First-principles data

compound  space group  case  functional  calculated band gap Eg [eV]  measured
face-centered cubic silver  -  +1.6% uniaxial deformation along [111], cell otherwise fixed  SCAN  0.00  unstrained Ag (Fm-3m): band gap = 0 eV (a metal, no gap)
NaGaSTe  P-3m1  constrained to the InGaSTe lattice  HSE06+D3(BJ)  0.00  -
titanium phosphide  Fm-3m  constrained to the AlP lattice  PBEsol+DMFT  0.00  -
VNO₅  P4/nmm  -  MN12-SX  3.18  -
chalcopyrite CuGaS2  I-42d  -  PBE0  2.84  band gap = 2.53 eV (chalcopyrite, 298 K, direct)
titanium dioxide(B)  C2/m  uniaxial strain ε = -0.5% along [010]  LDA  2.73  TiO2 (TiO2 (B), C2/m): band gap = 3.0 eV (n-type)
CdB₂TiO₆  R-3  -  r²SCAN  3.17  -
TaRu2Ag  I-4m2  -  HSE06  0.00  -
CaZn₂AlGa  F222  -  HSE06  0.00  -
hexagonal WC  P-6m2  +2.4% uniaxial strain along [0001], other dimensions held  r²SCAN  0.00  unstrained WC (P-6m2): band gap = 0 eV (a metal, no gap)
strontium peroxide  Cmcm  -  DD-r2SCANH  6.60  -
Na₂LiTlI₄  Cmmm  -  HSE06  3.55  -
AlP  P42/mnm  +0.5% biaxial strain in the (100) plane  HSE06  2.51  unstrained AlP (F-43m): band gap = 2.45 eV (300 K, indirect absorption edge)
MgPt₂In  I4/mmm  +3% (001) biaxial strain, out-of-plane dimension fixed  LDA  0.00  -
K2V2Br5Cl  Amm2  on the lattice of Rb2V2Br5Cl  PBEsol+DMFT  2.52  -
BaTaO₃  Pm-3m  -  HSE03+SOC  0.00  -